## TaSnS4, 2D sheet
DFT (PBEsol) results
vacuum work function: 5.5 eV

## MnV2P2O10 (Fdd2)
DFT (r2SCAN) results
net magnetic moment μ: 0.5 μB per atom

## cubic HfO2 (Fm-3m), at 8 GPa
DFT (PBE) results
atomic volume: 11 Å³/atom
experimental value: HfO2 (Fm-3m) at ambient pressure: volume 11.15 Å³/atom (diffraction)

## Hf3Ru3BiAsP (P-6), at 2.5 GPa
DFT (PBEsol) results
calculated Eg: 0.0 eV